Calculated properties

hexagonal FeInO3 (No. 194) | r2SCAN+U | volume: 11.8 Å^3/atom; vs experimental value: volume = 11.67 Å³/atom (296 K, diffraction)